Task: estimate the G0W0@r2SCAN result for wurtz-stannite AgCd2GaS4 (based on the r2SCAN crystal structure).
Answer: calculated bandgap energy 2.4 eV
In the lab, it shows a band gap of 2.28 eV (single crystal, 297 K, optical absorption edge).

Task: estimate the PBE0 result for BaLa2In2S7 [Pbam].
Answer: heat of formation -1.8 eV/atom

Q: What does LAK give for galena (PbS) [Fm-3m]?
A: The heat of formation is -0.7 eV/atom.
In experiments on PbS (Fm-3m), the formation enthalpy is -100.4 kJ/mol (298 K).

Task: estimate the r2SCAN+D4 result for face-centered cubic strontium.
Answer: net magnetic moment μ 0.2 Bohr magnetons per atom

Q: What does rev-vdW-DF2 give for PbF2 (lead(II) fluoride) [Fm-3m]?
A: The long-wavelength transverse optical (TO) phonon frequency is 111 cm^-1.
In the lab, it shows a zone-centre TO phonon of 103 cm⁻¹ (fluorite, F1u mode, infrared).

Q: What does r2SCANh give for V4O7 (tetravanadium heptoxide) [P-1]?
A: The calculated minimum vertical gap between the valence and conduction bands is 1.07 eV.
Experimentally, V4O7 (P-1) has a band gap of 0.15 eV.

Q: What does r2SCAN give for Cs1 In1 Te2 [C2/c]?
A: The volume per atom is 44 Å³/atom.
In experiments on it, the volume is 42.56 Å³/atom (293 K, diffraction).

Q: What does revPBE give for dolomite (calcium magnesium carbonate)?
A: The heat of formation is -2.0 eV/atom.
Experimentally, it has a formation enthalpy of -2324 kJ/mol, or -2.409 eV/atom (powder, 298.15 K, HCl solution calorimetry).

Q: What does HSEsol give for Sc5Ge3 [P63/mcm]?
A: The volume per atom is 20 Å³/atom.

Q: What does PBE0 give for green phase BaYb2CuO5?
A: The net magnetic moment μ is 0.0 Bohr magnetons per atom.

Task: estimate the HISS result for Bi2 O6 Sr1 [P-31m] (based on the r2SCAN crystal structure).
Answer: calculated bandgap energy 3.5 eV
Experimentally, Bi2 O6 Sr1 (P-31m) has an optical gap of 1.93 eV (diffuse reflectance).

Q: What does vdW-DF2 give for alpha-dibismuth trimolybdenum dodecaoxide (remark: it relaxed far from the starting structure)?
A: The calculated minimum vertical gap between the valence and conduction bands is 2.83 eV.
When Bi2Mo3O12 (P21/c) is measured, the band gap is 2.88 eV.

Q: What does PBE+D3 give for chalcopyrite zinc tin phosphide?
A: The static dielectric constant κ is 14.
Measurements on ZnSnP2 (I-42d) find a static permittivity of 10 (chalcopyrite, 300 K).

Q: What does HSE06 give for BN [F-43m]?
A: The top Γ-point phonon frequency ν_max with the long-range dipole-dipole (LO-TO) correction is 1332 cm^-1 and the Γ-point LO phonon wavenumber is 1332 cm^-1.
Experimentally, it has a zone-centre LO phonon of 1305 cm⁻¹ (cubic, polycrystal, Raman scattering).

Task: estimate the r2SCAN+D4 result for CaAlSiN3 (CASN) [Cc].
Answer: volume per atom 12 Å³/atom

Q: What does r2SCAN0 give for K3B6O10Cl [R3m]?
A: The calculated minimum vertical gap between the valence and conduction bands is 8.07 eV.